According to r2SCAN, tetragonal Zn3Zr (I4/mmm, no. 139) has a volume of 16.3 Å³/atom.
According to optB86b-vdW, triclinic GeS3SeSn (P1, no. 1) (+3% (001) biaxial strain, out-of-plane dimension fixed) has a calculated band gap of 1.93 eV.
At the r2SCAN level, In2AsN (P-4m2) (-3% biaxial strain in the (001) plane) shows a volume of 20.9 Å³/atom.
According to PBEsol, tetragonal C2HfSi (P-4m2, no. 115) has a calculated band gap of 0.00 eV.
According to HSE06@PBE, rhombohedral Li2NbO6Ta (R3, no. 146) has a calculated band gap of 5.47 eV.
According to PET-OMat-S (machine-learned potential), Zr3TaC4 (Pm-3m) has a formation energy of -0.86 eV/atom.
At the PBEsol level, CdZnSSe (P3m1) (on the lattice of HgZnSSe) shows a shear modulus (Hill average) of 21.80 GPa, a Young's modulus (Hill average) of 58.24 GPa, an elastic constant C11 of 88.19 GPa, an elastic constant C12 of 45.93 GPa and an elastic constant C13 of 39.03 GPa.
According to PBEsol, cubic Si2Sr has a calculated band gap of 0.00 eV. In experiments on it, the band gap is 0.04 eV (Si2Sr type, thermal gap from carrier density at 180-300 K, Hall carrier density).
At the PET-OMat-S (machine-learned potential) level, orthorhombic O3W (Pbca, no. 61) (+2% [001] uniaxial strain) (remark: doubtful) shows an energy relative to the unstrained cell of 4.243 meV/atom and a uniaxial stress, positive in tension of 4.114 GPa.
At the PET-OMat-S (machine-learned potential) level, GeBiGaS4 (I-4m2) (at 1 GPa) shows a volume of 21.9 Å³/atom.
According to r2SCAN+D3(BJ), 2H-WSSe (P63mc) (remark: without LO-TO splitting) has a highest zone-center phonon of 423 cm-1. In the lab, WSSe (Janus 2H-type monolayer, P3m1) shows a highest zone-centre phonon of 420 cm⁻¹ (monolayer, 298 K, Raman).
According to PBEsol, layered hexagonal NSc has a lowest optical phonon at the zone centre (negative if imaginary) of 244.2 cm⁻¹.
According to PW91, orthorhombic MnMo (Cmmm, no. 65) (+1% [100] uniaxial strain) has a magnetic moment of 0.67 μB/atom.
According to PBE+D3(BJ), trigonal ordered HfS0.5Se1.5 (P-3m1, no. 164) (ε_biax = -1% in the (0001) plane) (remark: doubtful: the gap is so narrow that the bands may be crossed or inverted) has a calculated smallest direct gap of 1.129 eV. Measurements on unstrained HfS0.5Se1.5 (alloy, P-3m1) find a band gap of 1.35 eV (300 K, optical absorption edge).
According to PBEsol, rhombohedral S4Se3Zn7 (R3m, no. 160) (ε_biax = -2.4% in the (0001) plane) has a calculated band gap of 1.27 eV.
At the PBEsol level, orthorhombic Li2NO2P (Cmc2_1, no. 36) (ε_biax = +3% in the (010) plane) (remark: without LO-TO splitting) shows a highest zone-center phonon of 1060 cm-1.
At the PBE level, orthorhombic Ga3Ge2Ni5 (Cmcm, no. 63) shows a volume of 13.2 Å³/atom.
At the PET-OMat-S (machine-learned potential) level, half-Heusler PtSbSc shows a formation energy of -1.15 eV/atom.
At the PBEsol level, beta-Mg3As2 (P-3m1) (remark: doubtful) shows an electron effective mass of 0.32 m_e.
At the PET-OMAD-S (machine-learned potential) level, TlSe-type InTe2Tl (+1.5% shear deformation between [100] and [001]) shows an energy relative to the unstrained cell of 0.299 meV/atom and a shear stress of 0.201 GPa.
According to PBEsol, rhombohedral CuSb2Sn (R3m, no. 160) (remark: without LO-TO splitting) has a highest zone-center phonon of 211 cm-1.
According to PBE, HfZrGe2O8 (I-4) (+3% biaxial strain in the (001) plane) has a strain normal to the (001) plane of -2.422 %.
At the PBE level, tetragonal Cl6K2Sn (-3% [001] uniaxial strain) shows an energy relative to the unstrained cell of 0.987 meV/atom and a uniaxial stress, positive in tension of -0.317 GPa.
According to LDA, Ru has a volume of 13.2 Å³/atom. When Ru (P63/mmc) is measured, the volume is 13.57 Å³/atom (diffraction).